Computed values

## AgCd2AlSe4 (100) surface (I-42m), slab thickness = 15.0 Å
DFT-LDA results
calculated energy band gap: 0.6 eV

## NaO (11-20) surface (P63/mmc), slab thickness = 5.5 Å
HSE06 hybrid DFT results
calculated energy band gap: 2.9 eV

## BaZnTiSe4 (100) surface (P4/nbm), slab thickness = 4.1 Å
HISS results
calculated energy band gap: 3.2 eV

## Pt2S3Se (P2/m), free-standing 2D crystal, 2 layers thick
HSE06+D3 results
calculated energy band gap: 1.5 eV

## MgPtCuIn (F-43m), (110) surface, 9.0 Å film
HSEsol results
calculated energy band gap: 0.0 eV

## MgAu4CuAl2 (R-3m)
r2SCAN meta-GGA results
calculated energy band gap: 0.0 eV

## NbV2Mo (110) surface (P4/mmm), slab thickness = 6.5 Å
r2SCAN meta-GGA results
calculated energy band gap: 0.0 eV

## Ni3GeSe4 (100) surface (I-42m), slab thickness = 8.1 Å
HSE06 hybrid DFT results
calculated energy band gap: 0.0 eV

## RhCu2 (P-3m1), (0001) surface, 18.8 Å film
BLYP results
calculated energy band gap: 0.0 eV

## La2Ir2Ni (Immm)
r2SCAN meta-GGA results
calculated energy band gap: 0.0 eV

## CaIr2RhAl4 (R-3m)
HSE06 hybrid DFT results
calculated energy band gap: 0.0 eV

## MgZn2N2 (11-20) surface (P-3m1), slab thickness = 9.9 Å
HSE06 hybrid DFT results
calculated energy band gap: 1.5 eV

## GeO2 (Pnma)
EV93 results
calculated energy band gap: 3.5 eV
experiment: GeO2 (rutile, P42/mnm): band gap = 4.68 eV (10 K, optical absorption)

## PtSnS4 (C2/m)
HSE06+D3(BJ) results
calculated energy band gap: 1.8 eV

## La4Cu4AsP3 (Imm2)
DFT (PBEsol) results
calculated energy band gap: 0.0 eV

## HfMnIrRh (F-43m), (110) surface, 4.4 Å film
HSE06 hybrid DFT results
calculated energy band gap: 0.0 eV

## Ba2HfTiS6 (P4mm)
M08-SO results
calculated energy band gap: 3.2 eV

## Cs4KH5, slab model of the (11-20) surface, film thickness ~9 Å, plane indexed on the ordered lattice
HSEsol results
calculated energy band gap: 2.9 eV

## SrSiAs2O8, (100) film, about 12 Å thick (on the ordered crystal's own axes)
HISS results
calculated energy band gap: 0.2 eV

## Y4Co2NiGa (Pmm2)
HSE06 hybrid DFT results
calculated energy band gap: 0.0 eV

## Ta4W4Mo3 (100) surface (C2/m), slab thickness = 14.3 Å
r2SCAN+rVV10 results
calculated energy band gap: 0.0 eV

## Ag4Cu3 (001) surface (C2/m), slab thickness = 15.1 Å
HISS results
calculated energy band gap: 0.0 eV

## Zr4ZnCdO (P-1)
DFT (PBEsol) results
calculated energy band gap: 0.0 eV

## Rb2SiH5F (I4mm), (100) surface, 5.7 Å film
HSEsol results
calculated energy band gap: 3.5 eV

## RbCO2 (Pbam), (010) surface, 11.3 Å film
DFT-LDA results
calculated energy band gap: 0.0 eV

## FePt2 (P-62m), (10-10) surface, 12.7 Å film
HSE06 hybrid DFT results
calculated energy band gap: 0.0 eV

## Sc3In2Se6 (C2/m)
HSE06 hybrid DFT results
calculated energy band gap: 0.0 eV

## AlB3P2As2 (11-20) surface (P3m1), slab thickness = 5.1 Å
HSE06 hybrid DFT results
calculated energy band gap: 0.5 eV

## BeTlCl3 (C2/m), (110) surface, 6.8 Å film
r2SCAN+rVV10 results
calculated energy band gap: 5.1 eV

## Co4V2SiGe3 (Amm2)
r2SCAN+rVV10 results
calculated energy band gap: 0.0 eV

## Hf2ZrS4Se2 (C2), free-standing 2D crystal, 3 layers thick
HSE06+D3 results
calculated energy band gap: 1.6 eV

## CoPt2Ni3 (010) surface (Cm), slab thickness = 7.9 Å
r2SCAN meta-GGA results
calculated energy band gap: 0.0 eV